First-principles data

Formula, Space group, Functional, Remark, Result, expt.
AlB3As4, P-43m, DFT-PBEsol, -, cell volume per atom 15.9 Å^3/atom, -
TaVN, P3m1, DFT-r2SCAN, without LO-TO splitting, highest-frequency Γ mode without LO–TO splitting 573 cm^-1, -
YZn5, P6/mmm, PET-OMAD-S (machine-learned potential), -, cell volume per atom 16.2 Å^3/atom, volume = 17.00 Å³/atom (diffraction)
Li2PtCl6, Fm-3m, DFT-PBEsol, without LO-TO splitting, highest-frequency Γ mode without LO–TO splitting 366 cm^-1, -